Calculated properties

| crystal | space group | case | experiment | theory | remark | result |
|---|---|---|---|---|---|---|
| Ga2AlBP4 | #8 | - | - | DFT-LDA | - | computed band gap 0.82 eV |
| CaGa2As2 | #166 | +2% axial strain in the [11-20] direction | - | GGA-PBE | - | energy relative to the unstrained cell 2.477 meV/atom; uniaxial stress, positive in tension 1.735 GPa |
| Zr3GeO8 | #12 | - | - | rigid-ion Morse (force field) | without LO-TO splitting | highest zone-center phonon 955 cm-1 |
| CoSe | #194 | -1.2% axial strain in the [0001] direction | - | DFT-LDA | - | density of states within about 0.2 eV of the Fermi level 0.916 states/eV per atom |
| LiZnN | F-43m | - | volume = 9.67 Å³/atom (diffraction) | MACE-MPA-0 (machine-learned potential) | - | volume 9.8 Å³/atom |
| Ti3Cu | #223 | - | - | GGA-PBEsol | - | lowest optical phonon at the zone centre (negative if imaginary) 131.1 cm⁻¹ |
| PbTiO2Se | #25 | - | - | SevenNet-l3i5 (machine-learned potential) | without LO-TO splitting | highest zone-center phonon 785 cm-1 |
| Nb2Ti2CN3 | #65 | -2.25% [001] uniaxial strain, lateral dimensions fixed | - | GGA-PBEsol | - | density of states within about 0.2 eV of the Fermi level 0.387 states/eV per atom; energy relative to the unstrained cell 9.052 meV/atom; uniaxial stress, positive in tension -12.54 GPa |
| Y2O2Se | #164 | - | - | HSE06@PBE | - | computed band gap 3.19 eV |
| AlAs | - | +6.75% [110]/[001] shear strain | unstrained AlAs (zincblende, F-43m): smallest direct gap = 3.14 eV (300 K, transmission) | RPBE | - | computed smallest direct gap 1.342 eV |
| Cd3HgS4 | #156 | - | - | PET-OMAD-S (machine-learned potential) | - | lowest optical phonon at the zone centre (negative if imaginary) 24.41 cm⁻¹ |
| Ca3In2As4 | #58 | biaxially strained by -3% in the (010) plane | - | GGA-PBEsol | doubtful: the gap is so narrow that the bands may be inverted | electron effective mass 0.05 m_e |